the Mg-Hf-Pd compound MgHfPd$_2$ (Fm$\bar{3}$m, #225) was studied in HSE, where its density of states within about 0.2 eV of the Fermi energy equals 0.457 states/eV per atom, its avg. Fermi velocity v$_F$ equals 7.426 10⁵ m/s, its isotropic shear modulus μ (Hill approximation) equals 42.83 GPa, its isotropic Young's modulus in the Voigt–Reuss–Hill (VRH) scheme equals 116.2 GPa, its single-crystal elastic constant C11 equals 176.0 GPa and its single-crystal elastic constant C12 equals 114.7 GPa. TaCuAl (Imma) was studied in r2SCAN+rVV10, where its density of states within about 0.2 eV of the Fermi energy equals 0.482 states/eV per atom. Within HSE12s, SrMgAg2Au3 (C2) is found to have a density of states within about 0.2 eV of the Fermi energy of 0.321 states/eV per atom. Within SCAN+rVV10, the cobalt copper antimonide CoCuSb$_3$ (P6$_3$mc, #186) is found to have a density of states within about 0.2 eV of the Fermi energy of 0.591 states/eV per atom. Cs4RbKAs2 (P-6m2) (on the lattice of Cs4RbKSb2) was studied in LDA, where its density of states within about 0.2 eV of the Fermi energy equals 0.460 states/eV per atom. Within GGA-PBEsol, the palladium indium tin antimonide Pd$_4$In$_2$SnSb (Pm, #6) is found to have a density of states within about 0.2 eV of the Fermi energy of 0.319 states/eV per atom. Within r²SCAN, the iridium telluride Ir$_3$Te$_4$ (R$\bar{3}$m, #166) (+0.8% equibiaxial strain in (11$\bar{2}$0)) is found to have a density of states within about 0.2 eV of the Fermi energy of 0.890 states/eV per atom, a strain energy per atom of 0.595 meV/atom and an average in-plane stress (σ$_{xx}$ + σ$_{yy}$)/2 (tensile > 0) of 0.523 GPa. GaInAsSb (P4/mmm, #123) was studied in r²SCAN, where its density of states within about 0.2 eV of the Fermi energy equals 0.545 states/eV per atom and its avg. Fermi velocity v$_F$ equals 8.189 10⁵ m/s. the lead mercury telluride PbHg$_2$Te$_3$ (P$\bar{3}$m1, #164) (at 1 GPa) was studied in HSE, where its density of states within about 0.2 eV of the Fermi energy equals 0.213 states/eV per atom. Within r2SCAN+rVV10, the manganese vanadium selenide MnVSe$_3$ (P2$_1$/m, #11) (+1.5% equibiaxial strain in (001)) is found to have a density of states within about 0.2 eV of the Fermi energy of 0.358 states/eV per atom, a maximum atom-resolved spin moment of 3.828 Bohr magnetons, a strain energy per atom of 2.258 meV/atom and an average in-plane stress (σ$_{xx}$ + σ$_{yy}$)/2 (tensile > 0) of 1.163 GPa. Cd$_2$Sn$_2$S$_3$Te (P4mm, #99) (same cell size and shape as Pb$_2$Cd$_2$S$_3$Te) was studied in HLE17, where its density of states within about 0.2 eV of the Fermi energy equals 0.023 states/eV per atom. the Cr-Ni compound Cr$_3$Ni$_2$ (P4/mmm, #123) was studied in r²SCAN (remark: doubtful), where its density of states within about 0.2 eV of the Fermi energy equals 0.924 states/eV per atom, its spin polarisation in the vicinity of the Fermi level equals 81.80 %, its isotropic shear modulus μ (Hill approximation) equals 90.88 GPa, its isotropic Young's modulus in the Voigt–Reuss–Hill (VRH) scheme equals 228.5 GPa, its single-crystal elastic constant C11 equals 238.0 GPa and its single-crystal elastic constant C12 equals 122.2 GPa. the Mo-Hg compound Mo$_3$Hg (Pm$\bar{3}$n, #223) was studied in r2SCAN+rVV10, where its density of states within about 0.2 eV of the Fermi energy equals 0.496 states/eV per atom. Within r²SCAN, the Hf-Nb-Ga compound Hf$_4$NbGa$_3$ (I4/mmm, #139) (same cell size and shape as Ti$_4$NbGa$_3$) is found to have a density of states within about 0.2 eV of the Fermi energy of 0.277 states/eV per atom. the La-Au-Pb compound LaAu$_4$Pb$_3$ (P4/mmm, #123) was studied in HISS (remark: doubtful), where its density of states within about 0.2 eV of the Fermi energy equals 0.269 states/eV per atom. Nb4Ir3Rh (Pmmm) was studied in r²SCAN, where its density of states within about 0.2 eV of the Fermi energy equals 0.782 states/eV per atom. Within HSE, the Ta-V-Au compound Ta$_3$VAu$_2$ (P1, #1) is found to have a density of states within about 0.2 eV of the Fermi energy of 0.488 states/eV per atom. When Mn3Si (D0_3, Fm-3m) is measured, the ordered moment is 0.19 μB (for Mn, 4.2 K, B/D sites). Mn$_3$Si (trimanganese silicide) (Pm$\bar{3}$n, #223) (magnetic ordering: ferromagnetic) was studied in LDA, where its density of states within about 0.2 eV of the Fermi energy equals 1.528 states/eV per atom, its spin polarisation in the vicinity of the Fermi level equals 27.28 % and its maximum atom-resolved spin moment equals 0.442 Bohr magnetons. Within GGA-PBEsol, Au2CuSn (Fm-3m) is found to have a density of states within about 0.2 eV of the Fermi energy of 0.266 states/eV per atom and an avg. Fermi velocity v$_F$ of 9.345 10⁵ m/s. When unstrained Fe3Sn (P63/mmc) is measured, the ordered moment is 2.27 μB (single crystal, for Fe, 2 K, SQUID saturation magnetisation per Fe). the Fe-Sn compound Fe$_3$Sn (P6$_3$/mmc, #194) (+0.5% equibiaxial strain in (10$\bar{1}$0)) was studied in TM, where its density of states within about 0.2 eV of the Fermi energy equals 0.596 states/eV per atom, its spin polarisation in the vicinity of the Fermi level equals -1.59 % and its maximum atom-resolved spin moment equals 2.312 Bohr magnetons. Cu (Fm-3m) (+3% uniaxial strain along [001], other dimensions held) was studied in WC, where its density of states within about 0.2 eV of the Fermi energy equals 0.298 states/eV per atom and its avg. Fermi velocity v$_F$ equals 11.07 10⁵ m/s. Within HSE, Au2Ag2In (C2/c) is found to have a density of states within about 0.2 eV of the Fermi energy of 0.269 states/eV per atom. Within revTPSS, the zirconium oxide Zr$_3$O (P6$_3$22, #182) is found to have a density of states within about 0.2 eV of the Fermi energy of 0.704 states/eV per atom. Within HSE, the Ta-Ru-Fe compound Ta$_4$RuFe$_3$ (P4/mmm, #123) is found to have a density of states within about 0.2 eV of the Fermi energy of 0.550 states/eV per atom, a spin polarisation in the vicinity of the Fermi level of 28.60 % and a maximum atom-resolved spin moment of 2.531 Bohr magnetons. the Ni-Cu-In compound Ni$_2$CuIn$_2$ (P3m1, #156) was studied in GGA-PBEsol, where its density of states within about 0.2 eV of the Fermi energy equals 0.576 states/eV per atom, its isotropic shear modulus μ (Hill approximation) equals 38.69 GPa, its isotropic Young's modulus in the Voigt–Reuss–Hill (VRH) scheme equals 105.0 GPa, its single-crystal elastic constant C11 equals 184.7 GPa, its single-crystal elastic constant C12 equals 114.0 GPa and its single-crystal elastic constant C13 equals 66.77 GPa. the lanthanum cobalt platinum silicide LaCoPtSi$_2$ (P4/nmm, #129) (same cell size and shape as LaIrPtSi$_2$) was studied in GGA-PBEsol, where its density of states within about 0.2 eV of the Fermi energy equals 0.558 states/eV per atom, its spin polarisation in the vicinity of the Fermi level equals 15.13 %, its isotropic shear modulus μ (Hill approximation) equals 55.79 GPa, its isotropic Young's modulus in the Voigt–Reuss–Hill (VRH) scheme equals 144.8 GPa, its single-crystal elastic constant C11 equals 207.4 GPa and its single-crystal elastic constant C12 equals 64.32 GPa. the silver tin phosphide Ag$_2$SnP$_2$ (P$\bar{3}$m1, #164) was studied in MS-B86bl, where its density of states within about 0.2 eV of the Fermi energy equals 0.393 states/eV per atom. La$_3$GeN$_2$ (I4/mmm, #139) was studied in M06-SX, where its density of states within about 0.2 eV of the Fermi energy equals 0.319 states/eV per atom. Within r²SCAN, the W-Mo-Pd compound WMoPd$_4$ (P4/mmm, #123) (+4.5% shear, axes [001] and [110]) is found to have a density of states within about 0.2 eV of the Fermi energy of 0.716 states/eV per atom, a strain energy per atom of 10.73 meV/atom and a shear stress σ$_s$ of 5.072 GPa. Within r²SCAN, cubic Ta₂PbKO₆ (No. 225) (-2% uniaxial strain along [110]) is found to have a density of states within about 0.2 eV of the Fermi energy of 0.234 states/eV per atom, a strain energy per atom of 3.836 meV/atom and a uniaxial stress σ (positive in tension) of -4.492 GPa. Within MS2, Fe2P-type Pd$_2$Ge is found to have a density of states within about 0.2 eV of the Fermi energy of 0.235 states/eV per atom. Co7Ge (Fm-3m) was studied in GGA-PBEsol, where its density of states within about 0.2 eV of the Fermi energy equals 1.266 states/eV per atom, its spin polarisation in the vicinity of the Fermi level equals -69.90 % and its maximum atom-resolved spin moment equals 1.694 Bohr magnetons.